DFT results

1. Mg3Cd2O5 (Immm), under biaxial strain of +2% in the (001) plane: GGA-PBEsol lattice parameter along the a axis 3.150 Å, lattice constant b 4.526 Å, cell length c 15.64 Å, mass density 5.627 g/cm^3, average distance from each atom to its closest neighbor 2.160 Å, distance from cadmium to the closest atom in its first coordination shell 2.270 Å
2. SnGeSi4 (Imm2), under biaxial strain of +1% in the (001) plane: GGA-PBEsol lattice parameter along the a axis 4.032 Å, lattice constant b 4.038 Å, cell length c 16.84 Å, mass density 3.679 g/cm^3, average distance from each atom to its closest neighbor 2.431 Å, distance from germanium to the closest atom in its first coordination shell 2.424 Å
3. NaLiW2O4 (C2/m): GGA-PBEsol lattice parameter along the a axis 11.24 Å, lattice constant b 2.819 Å, cell length c 5.074 Å, mass density 9.623 g/cm^3, average distance from each atom to its closest neighbor 2.104 Å, conventional unit-cell parameter β 97.52 °
4. HfSSe (P2/m), under biaxial strain of +1.5% in the (100) plane: PBE+D3(BJ) lattice parameter along the a axis 5.921 Å, lattice constant b 3.712 Å, cell length c 6.415 Å, mass density 6.821 g/cm^3, average distance from each atom to its closest neighbor 2.591 Å, distance from selenium to the closest atom in its first coordination shell 2.671 Å
5. trinickel boride (Ni3B) (Pnma), P = 3 GPa: r²SCAN lattice parameter along the a axis 5.134 Å, lattice constant b 6.530 Å, cell length c 4.321 Å, mass density 8.569 g/cm^3, average distance from each atom to its closest neighbor 2.003 Å, distance from nickel to the closest atom in its first coordination shell 2.003 Å; vs expt.: Ni3B (Pnma): a = 5.222, b = 6.617, c = 4.392 Å (293 K, diffraction, on the paper's own axes); Ni3B (Pnma) at ambient pressure: density = 8.17 g/cm³ (298 K)
6. MgCd2ZnTe4 (Pm), P = 3 GPa: GGA-PBEsol lattice parameter along the a axis 7.629 Å, lattice constant b 4.410 Å, cell length c 7.678 Å, mass density 5.629 g/cm^3, average distance from each atom to its closest neighbor 2.662 Å
7. Pb4SnSe5 (I4/mmm): GGA-PBEsol lattice parameter along the a axis 4.293 Å, cell length c 30.36 Å, mass density 7.968 g/cm^3, average distance from each atom to its closest neighbor 3.015 Å, distance from lead to the closest atom in its first coordination shell 3.028 Å, longest center-to-vertex distance in the Pb coordination polyhedron 3.082 Å
8. Al3NPAs (P3m1), under biaxial strain of -2.4% in the (0001) plane: GGA-PBEsol lattice parameter along the a axis 3.569 Å, cell length c 9.232 Å, mass density 3.274 g/cm^3, average distance from each atom to its closest neighbor 2.131 Å, distance from phosphorus to the closest atom in its first coordination shell 2.271 Å, longest center-to-vertex distance in the P coordination polyhedron 2.349 Å
9. MgGeO2 (C2/m), P = 5 GPa: rev-vdW-DF2 lattice parameter along the a axis 4.265 Å, lattice constant b 4.186 Å, cell length c 10.23 Å, mass density 4.695 g/cm^3, average distance from each atom to its closest neighbor 2.028 Å, distance from magnesium to the closest atom in its first coordination shell 2.086 Å
10. In5AlN3As3 (Cm), uniaxially strained by +0.75% along [010]: GGA-PBE lattice parameter along the a axis 14.72 Å, lattice constant b 3.943 Å, cell length c 8.874 Å, mass density 5.786 g/cm^3, average distance from each atom to its closest neighbor 2.232 Å, distance from aluminum to the closest atom in its first coordination shell 1.898 Å
11. nickel monosilicide (NiSi) (Pmmn): GGA-PBE lattice parameter along the a axis 3.039 Å, lattice constant b 3.259 Å, cell length c 4.726 Å, mass density 6.156 g/cm^3, average distance from each atom to its closest neighbor 2.358 Å; vs expt.: a = 3.027 Å (powder XRD, on the paper's own axes); NiSi (orthorhombic, Pnma): density = 5.92 g/cm³ (theoretical density)
12. Cu2Al2SbPCl2 (C2): GGA-PBE lattice parameter along the a axis 12.43 Å, lattice constant b 5.765 Å, cell length c 6.481 Å, mass density 3.236 g/cm^3, average distance from each atom to its closest neighbor 2.293 Å, conventional unit-cell parameter β 116.6 °
13. Bi2VAsO8 (I-4): GGA-PBE lattice parameter along the a axis 5.164 Å, cell length c 11.81 Å, mass density 7.085 g/cm^3, average distance from each atom to its closest neighbor 1.857 Å, distance from vanadium to the closest atom in its first coordination shell 1.745 Å, longest center-to-vertex distance in the V coordination polyhedron 1.745 Å
14. LaIn2Sn (P4/mmm), +1.5% biaxial strain in the (110) plane: GGA-PBE lattice parameter along the a axis 4.744 Å, cell length c 5.015 Å, mass density 7.170 g/cm^3, average distance from each atom to its closest neighbor 3.313 Å, distance from lanthanum to the closest atom in its first coordination shell 3.313 Å, longest center-to-vertex distance in the La coordination polyhedron 3.452 Å
15. WMoSe3Te (P3m1), -2.4% uniaxial strain along [0001]: PBE+D3(BJ) lattice parameter along the a axis 3.337 Å, cell length c 12.70 Å, mass density 8.733 g/cm^3, average distance from each atom to its closest neighbor 2.563 Å, distance from molybdenum to the closest atom in its first coordination shell 2.525 Å, longest center-to-vertex distance in the Mo coordination polyhedron 2.698 Å
16. Ta4N5 (I4/m): GGA-PBEsol lattice parameter along the a axis 6.827 Å, cell length c 4.262 Å, mass density 13.27 g/cm^3, average distance from each atom to its closest neighbor 2.100 Å, distance from nitrogen to the closest atom in its first coordination shell 2.070 Å, longest center-to-vertex distance in the N coordination polyhedron 2.207 Å; vs expt.: a = 6.835, c = 4.272 Å